Simulation summary

| Formula | Symmetry | Case | Method | Remark | Result | lab value |
|---|---|---|---|---|---|---|
| ZrWTc2 | Fm-3m | (100) surface | r²SCAN+rVV10 | - | work function 3.48 eV | - |
| L21 Pd₂ZrAl | - | - | r2SCAN | - | net magnetic moment 0.00 μB/atom | - |
| half-Heusler MgPtSb | F-43m | (100) surface | r²SCAN+rVV10 | - | surface energy 1.37 J/m2 | - |
| CuInSe2, doped with 10^18 cm⁻³ Mg, grown at 950 °C with anion share 1 and copper share 1 | - | - | VASP (PBEsol with hybrid band edges) | a lower limit | log10 of the solubility per cm³ 21.50 | - |
| Li₂GeS₃ | Cmc2₁ | - | r²SCAN+rVV10 | - | volume 20.1 Å³/atom | - |
| Si: silicon with 1 As, 1 F and 2 H added, and 2 Si removed, structure 94e3b2 | - | - | Our DFT code (PBEsol) | - | energy from the start -1.99 eV | - |
| GaAs, doped with 10^20.1 cm⁻³ Be, grown at 900 °C with anion share 0.56 | - | - | HSE (33% exact exchange) defect energies in mass action | in holes, at the solubility limit | log10 of the doping limit per cm³ 20.18 | - |
| Al/Al(100) at −2% strain, 280 K and 0.5 ML/s | - | - | VASP (PBE) | - | terrace barrier 0.418 eV; descent barrier 0.279 eV; log10 of the islands per cm² 12.71; seed left bare at 1 ML 2.63 %; atoms swapped into the seed 0.0 % | - |
| Rb₃SbTe₄ | P1 | - | r²SCAN+rVV10 | - | volume 42.7 Å³/atom | - |
| TbScCl6 | R-3 | - | r²SCAN+rVV10 | 4f moments left out | net magnetic moment 0.00 μB/atom | - |
| 3C-SiC | - | - | HSE06 | - | theoretical band gap 2.23 eV | band gap 2.23 eV (3C, 300 K) |
| CsLi₂Cl₃ | I4/mmm | - | r²SCAN+rVV10 | - | volume 23.5 Å³/atom | - |
| Heusler YPd2Pb | Fm-3m | - | r²SCAN+rVV10 | - | density 10.72 g/cm³; energy above competing phases 7 meV/atom; cohesive energy 4.83 eV/atom; states at Fermi level 0.46 per eV per atom | - |
| LiCaH₃ | Pm3̄m | - | an optimally tuned hybrid | - | theoretical band gap 2.98 eV | - |
| 1-micrometre layer of Al₂AsP containing 1 × 10¹⁵ dopant atoms per cubic centimetre | - | - | VASP (mBJ) | - | breakdown voltage 63.7 V; electrons' ionisation threshold 3.76 eV | - |
| AcCo2P2 | I4/mmm | - | r2SCAN | the magnetic order is undecided | largest atomic moment 0.70 μB; magnetisation 0.00 T; size of the spin polarisation at Fermi level 0.0 %; lead of parallel spins over the best other order -1 meV per magnetic atom | - |
| BaPd | Cmcm | (010) surface | r²SCAN+rVV10 | - | work function 2.17 eV | - |
| PdPb₂ | I4/mcm | (211) surface | r²SCAN+rVV10 | - | surface energy 0.70 J/m2 | - |
| NaHf₄PtPb₂ | I4/mcm | (110) surface | r2SCAN | - | work function 3.67 eV | - |
| BaMo₃B₃ | Pm3̄n | - | r2SCAN | - | net magnetic moment 0.27 μB/atom | - |
| LiPbF₃ | Amm2 | - | r2SCAN | - | density 7.36 g/cm³; energy above competing phases 12 meV/atom; cohesive energy 4.20 eV/atom | - |
| CdAl2Se4 | I-42m | - | r²SCAN+rVV10 | - | energy above competing phases 20 meV/atom | - |
| BaTeO₃ | P2₁/m | - | HSE06 | - | theoretical band gap 3.85 eV | band gap 3.7 eV (powder, diffuse reflectance) |
| AlOCl | Pmmn | - | G0W0@r²SCAN | - | least direct gap by G0W0 from r2SCAN 9.29 eV; excess of the least direct gap over the band gap by G0W0 from r2SCAN 0.13 eV | - |
| Pb3S2F2 | R-3m | - | r²SCAN+rVV10 | - | formation energy -1.46 eV/atom | - |
| CH₃SH adsorbed on a Si–Ge dimer of the Ge(100) surface under +3% strain | - | - | Serenity (CCSD(T)-in-PBE projector embedding) | - | binding energy of the intact molecule 0.931 eV; barrier to moving the hydrogen 0.114 eV; binding energy of the split molecule 2.85 eV; energy released on splitting 1.92 eV | - |
| NaSrAs | P6̄2m | Hᵢ center | r²SCAN+rVV10, against HSE06's band edges | - | defect's donor level, below the conduction-band bottom 0.81 eV; interstitial hydrogen's acceptor level above the valence-band top 0.80 eV; defect's deepest level, from the nearer band edge 0.80 eV | - |
| PrFeB₄ | Pbam | (001) surface | r2SCAN | - | surface energy 2.51 J/m2 | - |
| Ac₂O₃ | P3̄m1 | - | r2SCAN | - | volume 18.3 Å³/atom | volume 18.16 Å³/atom (diffraction) |
| GaP:Be (33% GaAs, [Be] = 10^17.5 cm⁻³, growth temperature 900 °C, anion share 0.5) | - | - | Our DFT code (r²SCAN) | - | log10 of the holes per cm³ 17.45; log10 of the solubility per cm³ 20.36; supersaturation -1.23 eV | - |
| Ge₂SiO₆ | C2 | - | r2SCAN | - | density 3.76 g/cm³; cohesive energy 5.45 eV/atom | - |
| GaSb, doped with 10^19.56 cm⁻³ Zn, grown at 550 °C with anion share 0.75 and 10^−1 bar of hydrogen, annealed at 400 °C | - | - | VASP (PBEsol with hybrid band edges) | - | log10 of the holes per cm³ 19.56; acceptor level 0.0107 eV; log10 of the compensating charge per cm³ 15.45; supersaturation -0.331 eV | - |